DFT results

GW (G0W0 from PBE) run on CuLiBr2 (P-4m2), -0.75% equibiaxial strain in (001) finished: calculated smallest direct gap = 3.142 eV
HSE06@PBE run on KGe3P3 (Pmc2_1) finished: calculated smallest direct gap = 2.056 eV
DFT-PBE run on WGeO4 (Pnna), -0.5% equibiaxial strain in (010) finished: calculated smallest direct gap = 1.375 eV
DFT-HSE06 run on AlBP2 (P3m1) finished: calculated smallest direct gap = 2.073 eV
HSE06@PBE run on AlBiLa2O6 (P-6m2) finished: calculated smallest direct gap = 3.734 eV
GFN1-xTB (tight binding) run on GeSi2N4 (Pm), at 1.5 GPa finished: calculated smallest direct gap = 4.052 eV
HSE06@PBE run on orthorhombic InS, Pnnm before geometry optimization finished: calculated smallest direct gap = 2.262 eV [measured: smallest direct gap = 2.58 eV (orthorhombic, single crystal, 10 K, optical absorption)]
HSE06@PBE run on SnZnS3 (P3m1), space group Cm before optimization finished: calculated smallest direct gap = 1.953 eV
HSEsol run on Ti2ZrHfO8 (P-4m2), -1.6% equibiaxial strain in (110) finished: calculated smallest direct gap = 3.785 eV
PBE+D3 run on B1 AlN finished: calculated smallest direct gap = 5.641 eV [measured: AlN (F-43m): smallest direct gap = 5.93 eV (film, spectroscopic ellipsometry)]
DFT-HSE06 run on zinc-blende GaP (F-43m) finished: calculated smallest direct gap = 3.151 eV [measured: smallest direct gap = 2.9 eV (300 K)]
PBE0 run on CdMgTe2 (P3m1) finished: calculated smallest direct gap = 2.886 eV